Simulation summary

compound  space group  system  functional  remark  computed band gap [eV]  measured
L11 PtPd  -  -  TASK  -  0.0  -
tetragonal LaCuNiGe$_2$  #119  fixed LaCuAuGe$_2$ cell  hybrid DFT (HSE06)  -  0.0  -
tetragonal YAsTe  #129  at a pressure of 3 GPa  DFT (r2SCAN)  -  0.0  -
rhombohedral caesium iodate  #160  fixed RbIO$_3$ cell  SCAN+rVV10  -  2.6  unstrained CsIO3 (R3m): band gap = 4.2 eV (powder)
PbAl2HfSe6  R-3  -  hybrid DFT (HSE06)  -  2.0  -
AlIn3Ge2S2  C2  -  DSH  -  1.1  -
CaMnSi2O6  R-3  -3% uniaxial strain along [11-20]  LC-ωPBE  -  8.7  -
V2RhSi2  P4/mbm  on the lattice of Ti2RhSi2  OFR2  -  0.0  -
1T-hafnium(IV) selenide  #164  -3.6% equibiaxial strain in (0001), other strain components zero  r2SCAN0  -  1.4  unstrained HfSe2 (P-3m1): band gap = 1.1 eV
Be2Au  Fd-3m  -  HISS+SOC  -  0.0  -
KRhTe2  C2/m  -  RS-DDH  -  0.8  -
MnCo2FeN  P4/mmm  -  DFT (r2SCAN)  -  0.0  -
rhombohedral lanthanum iron oxide  #167  +1.2% (0001) biaxial strain  hybrid DFT (HSE06)  doubtful  1.9  -
monoclinic potassium aurate(III)  #12  -  r2SCAN0  -  4.0  -
orthorhombic MgBeZnTe$_3$  #44  -  hybrid DFT (HSE06)  -  2.8  -
Mg2SSe  I41/amd  at 2 GPa  v2-sregTM  -  2.7  -
orthorhombic Bi$_2$OSe$_2$  #36  -  hybrid DFT (HSE06)  -  1.6  -
La3Al  I4/mmm  -  hybrid DFT (HSE06)  -  0.0  La3Al (P63/mmc): band gap = 0 eV (a metal, no gap)
rhombohedral Rb$_3$TeO$_3$F$_3$  #146  fixed Cs$_3$TeO$_3$F$_3$ cell  DFT (PBEsol)  -  2.5  -
hexagonal SrIr$_3$Ga$_2$  #191  -  DFT (r2SCAN)  -  0.0  -
tetragonal scandium orthoniobate  #88  -  mBJ  -  4.3  ScNbO4 (monoclinic wolframite-type, P2/c): band gap = 4.8 eV (powder, UV-vis diffuse reflectance)
monoclinic Ga$_2$AsP  #8  -  HSE12  -  2.0  Ga2AsP (alloy, F-43m): band gap = 2.0 eV (300 K)
orthorhombic CsNa$_2$H$_2$F  #71  -  M06-2X  -  5.4  -
trigonal Ni$_2$Li  #164  -  HISS  -  0.0  -